anisotropic Eliashberg theory in PBEsol predicts that Ba3Pd6In5 [Immm] has a superconducting critical temperature T_c (anisotropic Migdal–Eliashberg) of 0.5 K.
anisotropic Eliashberg theory in PBEsol gives MnP-type platinum monogermanide a superconducting critical temperature T_c (anisotropic Migdal–Eliashberg) of 0.0 K. Experiment gives PtGe (Pnma) a superconducting temperature of 0.4 K.
anisotropic Eliashberg theory in PBEsol predicts that Ba7Pd5 [C2/m] has a superconducting critical temperature T_c (anisotropic Migdal–Eliashberg) of 0.0 K.
anisotropic Eliashberg theory in PBEsol gives Mg2ScO3 [Immm] a superconducting critical temperature T_c (anisotropic Migdal–Eliashberg) of 0.0 K.